DFT results

[PBEsol] ReRa2AgO6 (Fm-3m): bulk modulus = 103 GPa
[PBEsol] Cu5PtNi5W (Cm), at p = 5 GPa: density of states within about 0.4 eV of the Fermi level = 0.599 states/eV per atom
[HSE06] In3Cu4Ni4Pd (P3m1): volume = 14 Å³ per atom
[r2SCAN] Al3CuPtNi (Pmm2): volume = 16 Å³ per atom
[LDA] ScSb3Se4TeS (Pm), at p = 1.5 GPa (remark: doubtful: the gap is so narrow that the bands may be crossed or inverted): calculated smallest direct gap = 0.414 eV
[PBEsol] Nb3B4 (Immm), (100) plane strained biaxially by +2%: density of states within about 0.2 eV of the Fermi level = 0.303 states/eV per atom, energy relative to the unstrained cell = 15.07 meV/atom, mean in-plane stress, positive in tension = 11.38 GPa
[HSE06] MnPd5Co6 (Cmmm): density of states within about 0.4 eV of the Fermi level = 0.417 states/eV per atom, spin polarisation near the Fermi level = -47.43 %, largest spin moment on one atom = 4.001 μB
[HSE06+D3] AuCl3 (P21/c), +1% biaxial strain in the (001) plane: lattice constant a = 6.777 Å, lattice constant b = 11.37 Å, lattice constant c = 6.570 Å, density = 4.387 g/cm³, mean distance to the nearest neighbour = 2.267 Å, shortest distance from Au to its first shell of neighbours = 2.241 Å [experiment: AuCl3 (P21/c): a = 6.57, b = 11.04, c = 6.44 Å (X-ray cell quoted from Acta Cryst. 11, on the paper's own axes); unstrained AuCl3 (P21/c): density 4.67 g/cm³]
[PET-OMAD-S (machine-learned potential)] ZrCdN2 (I41/amd), +0.5% axial strain in the [001] direction: energy relative to the unstrained cell = 0.105 meV/atom, uniaxial stress, positive in tension = 0.567 GPa
[PET-OMat-S (machine-learned potential)] Au6TiY (P1), ordered P1 structure with 67% unlike-atom pairs: bulk modulus = 117 GPa
[WC] GaAlZn8Ti10 (I4/mmm) (remark: doubtful: it includes the strain energy of another functional's geometry): energy of formation = -0.3 eV per atom
[PET-OMAD-S (machine-learned potential)] Ru3CoW (Cm): volume = 13 Å³ per atom
[PET-OMat-S (machine-learned potential)] Al6Zn2Zr3Hf (R3m): energy of formation = -0.5 eV per atom
[BEEF-vdW] SiBi4Se7 (P-3m1): bulk modulus = 20 GPa
[r2SCAN] Ni2MoNbTi4 (P4/mmm): volume = 15 Å³ per atom
[r2SCAN+D3(BJ)] C8H6BrN3O2 (P-1), at 4 GPa: lattice constant a = 4.339 Å, lattice constant c = 9.170 Å, density = 2.349 g/cm³, mean distance to the nearest neighbour = 1.214 Å, longest distance from N to its first shell of neighbours = 1.421 Å, change in volume = -15.32 %
[r2SCAN] BiSnIn (Pnma): energy of formation = 0.1 eV per atom
[LDA] InSbSe2 (C2/m): energy of formation = -0.3 eV per atom
[OFR2] Ti2C (P-3m1): density of states within about 0.2 eV of the Fermi level = 0.768 states/eV per atom, mean Fermi velocity = 2.564 10⁵ m/s
[PET-OMat-S+D3(BJ) (machine-learned potential)] He (Fm-3m): volume = 11 Å³ per atom
[MS-B86bl] NiV (Pm-3m): density of states within about 0.2 eV of the Fermi level = 1.237 states/eV per atom, mean Fermi velocity = 2.948 10⁵ m/s, spin polarisation near the Fermi level = 10.18 %, largest spin moment on one atom = 1.514 μB
[r2SCAN] Pb3Mg2S3Se2 (Imm2): mean electron mass = 0.30 electron masses
[HSE06] BAlPSb (Pmm2): density of states within about 0.4 eV of the Fermi level = 0.212 states/eV per atom
[TM] L21 Co2MnGe: density of states within about 0.2 eV of the Fermi level = 0.324 states/eV per atom, mean Fermi velocity = 4.980 10⁵ m/s, spin polarisation near the Fermi level = 98.95 %, largest spin moment on one atom = 3.017 μB [experiment: ordered moment 3.25 μB (for Mn, XMCD)]